HSE06+D3(BJ) predicts that SnTiTe₄ (P3m1) has a volume of 27.7 Å3/atom.
MS-PBEl predicts that ZrGeO₄ (I4₁/a) has a volume of 10.6 Å3/atom. Experimentally, ZrGeO4 (I41/a) has a volume of 10.41 Å³/atom (diffraction).
SOGGA11 predicts that Al₄Pt₂RhAg (P4mm) has a volume of 14.9 Å3/atom.
AM05 predicts that Sn₄NiCo (P4/mmm) has a volume of 19.3 Å3/atom.
DFT (PBEsol) gives PtCdAg2 (P4mm) a volume of 16.7 Å3/atom.
HISS gives YTe (P4/nmm) a volume of 28.8 Å3/atom. As measured, YTe (Fm-3m) has a volume of 28.57 Å³/atom (diffraction).
HSE06 hybrid DFT predicts that antifluorite Mg₂Si has a volume of 21.2 Å3/atom. In experiments on it, the volume is 21.34 Å³/atom (diffraction).
optPBE-vdW gives Sn₂TiZrC₄ (P3m1) a volume of 15.9 Å3/atom.
PET-OMat-S (machine-learned potential) predicts that Sn₃PbSe₄ (Cmmm) has a volume of 28.4 Å3/atom.
r2SCAN meta-GGA predicts that Pd₂K₄S₃O₃ (Cm) has a volume of 19.4 Å3/atom.
DFT (PBEsol) gives NbAlBa₂O₆ (Fm3̄m) (external pressure of 6 GPa) a volume of 12.1 Å3/atom.
DFT (PBEsol) gives GaBr₂I (P6₃/mmc) a volume of 38.4 Å3/atom.
SevenNet-l3i5 (machine-learned potential) gives InAu₆ (P4/mmm) a volume of 20.2 Å3/atom.
r2SCAN meta-GGA gives SnGeO₄ (P2/c) a volume of 10.4 Å3/atom.
rev-vdW-DF2 predicts that AgNCO (P2₁/m) has a volume of 14.9 Å3/atom. As measured, AgNCO (P21/m) has a volume of 14.89 Å³/atom (diffraction).
N12 gives Pt₃W (Pm3̄m) a volume of 15.2 Å3/atom.
r2SCAN meta-GGA gives In₃Zn₂AlPt₃Ba₃ (Cm) a volume of 26.7 Å3/atom.
PET-MAD-S 1.6 (machine-learned potential) gives Tl₂CuAgS₄ (I4̄2m) a volume of 23.8 Å3/atom.
HISS+SOC predicts that W₂N (R3̄m) (external pressure of 8 GPa) has a volume of 11.6 Å3/atom.
HSE06 hybrid DFT gives Zr6Al2P (P-62m) a volume of 20.3 Å3/atom.
PET-OMAD-S (machine-learned potential) predicts that Al₃In₂N₅ (R3̄m) has a volume of 10.0 Å3/atom.
r2SCAN meta-GGA gives rhombohedral KNbO3 (R3m) (-0.5% biaxial strain in the (10-10) plane) a volume of 13.0 Å3/atom. Experimentally, unstrained KNbO3 (P4mm) has a volume of 12.98 Å³/atom (diffraction).
MS-PBEl predicts that GaW₂C (P6₃/mmc) (external pressure of 1.5 GPa) has a volume of 13.1 Å3/atom.
r2SCAN meta-GGA gives MgSbO₃ (R3̄) a volume of 12.3 Å3/atom.
DFT (PBEsol) predicts that SnPdTe (F4̄3m) has a volume of 23.8 Å3/atom.
HSE06 hybrid DFT predicts that PbSnLa₂O₂ (P4mm) has a volume of 23.8 Å3/atom.
SevenNet-l3i5 (machine-learned potential) gives AuLaOSe (P4/nmm) a volume of 20.3 Å3/atom.
OFR2 predicts that HfNbSi (Ima2) has a volume of 17.0 Å3/atom.
r2SCAN meta-GGA gives SbAsO₄ (I4₁md) a volume of 12.5 Å3/atom. In the lab, SbAsO4 (P21/m) shows a volume of 14.65 Å³/atom (diffraction).
r2SCAN+SOC gives CaBaLi₂Sb₂ (P3̄m1) a volume of 28.0 Å3/atom.
r2SCAN meta-GGA gives AlGa2PAs2 (I-4m2) (+3% uniaxial strain along [100]) a volume of 22.3 Å3/atom.
SOGGA gives CaNiSi2 (P63/mmc) a volume of 16.7 Å3/atom.